Calculated properties

* D023 ZrAl3 in I4/mmm, at 5 GPa: PET-OMAD-S (machine-learned potential) mean atomic volume 16.3 Å^3/atom; vs experiment: ZrAl3 (I4/mmm) at ambient pressure: volume 17.34 Å³/atom (diffraction)
* RbTcO4 in I41/a, at 3 GPa: DFT-PBE calculated Eg 3.46 eV